Simulation summary

When SnBi2P2I2 (R3m) (external pressure of 6 GPa) is calculated with rev-vdW-DF2, the theoretical energy band gap is 0.00 eV.
When CaRuO2S (P4/mmm) is calculated with DFT (PBE), the atomic volume is 15.1 A^3/atom.
When HfVO4 (Cmmm) (+3% biaxial strain in the (001) plane) is calculated with DFT (PBEsol), the atomic volume is 11.4 A^3/atom.
When Ca2RuO4 (Cmce) is calculated with DFT (PBEsol) (remark: doubtful), the E_form is -2.22 eV/atom.
We ran MACE-MPA-0 (machine-learned potential) on TiSn3S4Te4 (C2/m) and found that its E_form is -0.43 eV/atom.
When Mo2S2SeTe (P3m1) (+1% biaxial strain in the (0001) plane) is calculated with PBE+rVV10L, the electron effective mass m* is 0.69 m₀.
When Ba2ZrSnO6 (P4/mmm) is calculated with rSCAN, the E_form is -3.11 eV/atom.
When 10H-ZnS is calculated with HSE06@PBE, the theoretical E_g (direct) is 3.433 eV. Experimentally, ZnS (β, F-43m) has a band gap of 3.6 eV (0 K).
We ran DFT (PBEsol) on SnSi2O6 (C222) and found that its ρ is 3.073 g/cc, its mean nearest-neighbour distance is 1.654 Å, its unit-cell edge length a is 5.217 Å, its lattice parameter b is 9.551 Å, its cell length c is 5.875 Å and its average nearest-neighbor distance at the 4-coordinate Sn site is 1.928 Å.
We ran PET-MAD-S 1.6 (machine-learned potential) on Zr3Nb3C2N4 (P4mm) (remark: without LO-TO splitting) and found that its highest phonon wavenumber at q = 0 (without LO–TO splitting) is 607 cm⁻¹.
When ordered Ge0.5Si0.5P (Cm) (ε_biax = +4.5% in the (010) plane) is calculated with DFT (PBEsol), the unit-cell edge length a is 6.807 Å, the lattice parameter b is 3.411 Å, the cell length c is 6.829 Å, the ρ is 3.781 g/cc, the mean nearest-neighbour distance is 2.398 Å and the shortest bond length from Si to its first coordination sphere is 2.366 Å.
We ran PBE+D3(BJ) on Ca2AlSb (Amm2) (remark: doubtful: it includes the strain energy of another functional's geometry) and found that its E_form is -0.61 eV/atom.
We ran PET-OMat-S+D3(BJ) (machine-learned potential) on ordered WS1.2Se0.8 (Cm) and found that its lowest optical-branch frequency at the BZ center (negative for an imaginary mode) is 57.95 cm⁻¹.
When Bi2O2Se (I4/mmm) is calculated with DFT (PBEsol), the theoretical E_g (direct) is 1.440 eV.
When B2 TiCo (Pm-3m) is calculated with DFT (PBE), the unit-cell edge length a is 2.981 Å and the minimum distance from Co to any other atom is 2.582 Å. Experiment gives TiCo (Pm-3m) a = 2.995 Å (CsCl type).
We ran PET-OMat-S (machine-learned potential) on ordered W0.75Mo0.25B2 (P3m1) (shear strain of +1.12% between the [11-20] and [1-100] directions) and found that its strain energy is 0.806 meV per atom and its shear stress component is 2.494 GPa.
We ran DFT (PBE) on HfMoO5 (Pm) (-3% strain applied along the [100] axis) and found that its longest O–neighbour distance in the first coordination sphere is 2.128 Å and its average lateral strain is 0.896 %.
We ran DFT (PBE) on RbAgAu6S4 (Cm) (+1% strain applied along the [010] axis) and found that its atomic volume is 28.1 A^3/atom.
We ran r²SCAN+D3(BJ) on YRh3C (Pm-3m) (uniaxially strained by +3% along [111], zero transverse strain) and found that its strain energy is 12.45 meV per atom and its tension-positive uniaxial stress is 9.132 GPa.
When ZrO2 (P42/nmc) (+3.6% strain applied along the [110] axis) is calculated with DFT-LDA, the electron effective mass m* is 0.71 m₀.
When wurtzite CdTe is calculated with r2SCAN meta-GGA, the atomic volume is 35.3 A^3/atom. In experiments on CdTe (F-43m), the volume is 34.01 Å³/atom (diffraction).
When ordered PtGe0.5Si0.5 (Pmn21) (ε_biax = -1.5% in the (010) plane) is calculated with DFT (PBE), the atomic volume is 15.9 A^3/atom.
We ran r2SCAN meta-GGA on PdSe (P42/m) (-2.4% strain applied along the [110] axis) and found that its mean density of states in a window of roughly ±0.4 eV centred on E_F is 0.151 states/eV per atom.
When Ca2BiBr (P-6m2) is calculated with DFT (PBE), the electron effective mass m* is 0.10 m₀.
When In2AlPSb2 (I-4m2) is calculated with optB88-vdW, the atomic volume is 31.1 A^3/atom.
When a 2D form of SnI2 (cell parameters taken from PbI2) is calculated with DFT (PBE) (remark: without LO-TO splitting), the highest phonon wavenumber at q = 0 (without LO–TO splitting) is 133 cm⁻¹.
We ran PW91 on L10 NiFe (external pressure of 20 GPa) and found that its atomic volume is 10.4 A^3/atom. When NiFe (P4/mmm) at ambient pressure is measured, the volume is 11.49 Å³/atom (diffraction).
When RuSi (Fm-3m) (external pressure of 4.5 GPa) is calculated with DFT-LDA, the theoretical energy band gap is 0.00 eV. When RuSi (P213) at ambient pressure is measured, the band gap is 0.31 eV (activated resistivity).
When Cd3Be3SSe5 (P3m1) (ε_biax = -4.5% in the (0001) plane) is calculated with HSE06@PBE, the theoretical E_g (direct) is 1.148 eV.
When WCrO6 (P4/nmm) (cell parameters taken from WMoO6) is calculated with DFT (PBE) (remark: doubtful), the mean nearest-neighbour distance is 1.753 Å and the average nearest-neighbor distance at the 5-coordinate Cr site is 1.792 Å.
We ran r²SCAN+rVV10 on BP (Fmm2) and found that its lowest optical-branch frequency at the BZ center (negative for an imaginary mode) is 286.8 cm⁻¹.
When PtNiSi2 (Pmc21) (+1% strain applied along the [010] axis) is calculated with r²SCAN+rVV10, the density of states at the Fermi energy is 0.243 states/eV per atom.